First-principles data

Q: What does DFT-HSE06 give for cubic antiperovskite Sr3BiN?
A: The calculated VBM–CBM gap is 0.92 eV.
Measurements on it find a band gap of 0.89 eV (powder, diffuse reflectance).

Q: What does r2SCAN+rVV10 give for La5Te7(11-1) surface [No. 2]?
A: The surface formation energy is 0.53 J/m².

Task: estimate the r2SCAN+D4 result for ordered MoTe0.5Se1.5 [No. 64].
Answer: ΔEf -0.63 eV per atom

Q: What does r2SCAN+rVV10 give for NiV2S4 [No. 164]?
A: The layer exfoliation energy is 27.1 meV Å⁻² and the non-dispersion part of the exfoliation energy is 5.4 meV Å⁻².

Q: What does DFT-r2SCAN give for a neutral Co vacancy in Mn3Co4Ge [No. 229]?
A: The M_tot(with vacancy) − M_tot(pristine) is -0.53 Bohr magnetons.

Q: What does G0W0@r2SCAN give for ZrSn2O6 [P-31m] (start: r²SCAN)?
A: The G0W0-corrected r2SCAN minimum direct band gap is 5.51 eV and the difference between the direct and fundamental band gaps (G0W0 from r2SCAN) is 0.00 eV.

Q: What does DFT-r2SCAN give for MgAl2Si2 [P-3m1]?
A: The ΔEf is -0.03 eV per atom.

Task: estimate the r2SCAN+rVV10 result for TbBiO2Cl2 [No. 129].
Answer: bulk modulus B 72 GPa

Task: estimate the DFT-r2SCAN result for PdAu3 [No. 139].
Answer: calculated density 17.21 g/cm3, E_hull (compound itself excluded from the hull) -1 meV/atom, E_coh per atom 3.68 eV per atom and density of states at the Fermi level 0.30 per eV per atom

Q: What does DFT-r2SCAN give for Sb2F7 [No. 11]?
A: The ΔEf is -2.49 eV per atom.

Task: estimate the r2SCAN+rVV10 result for CuSbS(301) surface [No. 62].
Answer: surface formation energy 0.48 J/m²

Task: estimate the G0W0@r2SCAN result for ordered Ba0.5Sr0.5ZrO3 [No. 123].
Answer: calculated Eg,dir − Eg (G0W0, no excitonic effects) 0.35 eV

Q: What does DFT-r2SCAN give for the (100) surface of V10Ge3Si3 [Fmm2]?
A: The surface formation energy is 2.03 J/m².

Task: estimate the PBE0 result for Ca7YF16 [No. 225].
Answer: maximum local moment m_max 0.30 Bohr magnetons, spontaneous magnetization 0.00 T and magnetic energy difference ΔE = E_other − EFM (lowest-energy other order) -1 meV per magnetic atom

Q: What does r2SCANh give for ordered Mg2In0.125Ga0.875PN4 [No. 8]?
A: The calculated VBM–CBM gap is 3.83 eV.

Task: estimate the DFT-r2SCAN result for Zn17CoW18N36(10-11) surface [No. 164] (remark: perhaps lowered by a distortion).
Answer: surface formation energy 2.28 J/m²

Q: What does DFT-r2SCAN give for Ti4PdZn(103) surface [No. 123]?
A: The surface formation energy is 1.98 J/m².

Q: What does DFT-r2SCAN give for BaMn3O6 [No. 12]?
A: The net spin moment is 0.00 Bohr magnetons per atom.

Task: estimate the r2SCAN+rVV10 result for Sr2Zn3Ge [No. 69].
Answer: calculated VBM–CBM gap 0.00 eV

Q: What does DFT-r2SCAN give for PuFeSi2 [No. 11]?
A: The calculated VBM–CBM gap is 0.00 eV.

Task: estimate the RPBE result for the (11-20) surface of Mn3Co3Ga2 [R3m] (slab: large).
Answer: RPBE ΔE_ads(*O) -0.885 eV

Q: What does DFT-r2SCAN give for the (0001) surface of WCo7 [P-6m2]?
A: The r2SCAN-calculated oxygen adsorption energy ΔE_O is -1.216 eV.

Task: estimate the DFT-r2SCAN result for Ba6ZrO8(100) surface [No. 225].
Answer: surface formation energy 0.46 J/m²

Task: estimate the the RPA on the rivals' mixture (on r2SCAN's orbitals) result for ZnAlAsSe [No. 160].
Answer: RPA energy relative to competing phases 5 meV/atom